Simulation summary

rhombohedral LaGaO3 in R-3c, -1.2% biaxial strain in the (0001) plane | PET-OMAD-S+D3(BJ) (machine-learned potential) | volume 11.5 Å³ per atom; vs lab value: unstrained LaGaO3 (R-3c): volume 11.91 Å³/atom (diffraction)
PtPdSi2 in #31 | PET-OMat-S (machine-learned potential) | volume 15.2 Å³ per atom
V2Mo4InO17 in #164 | r²SCAN | largest spin moment on one atom 0.680 μB
K2OsCl5Br in #107, biaxial ε∥ = +3%, (001) plane | SevenNet-l3i5 (machine-learned potential) | volume 29.4 Å³ per atom
ordered Zn0.5Cd0.5Se in #156, biaxial ε∥ = +3.6%, (0001) plane | PBE | lattice constant a 4.349 Å | lattice constant c 13.55 Å | density 5.022 g/cm³ | mean distance to the nearest neighbour 2.572 Å | shortest distance from Zn to its first shell of neighbours 2.486 Å | longest distance from Zn to its first shell of neighbours 2.607 Å
Ba3Mg2Bi3 in #115, under 4.5 GPa | PBE | theoretical band gap 0.00 eV
VMoN2 in #123, in the TiMoN2 lattice | PBE | theoretical band gap 0.00 eV
GaAl5As6 in #8, uniaxial [100] strain of +2%, laterally clamped | GFN1-xTB (tight binding) | energy relative to the unstrained cell 3.003 meV/atom | uniaxial stress, positive in tension 2.146 GPa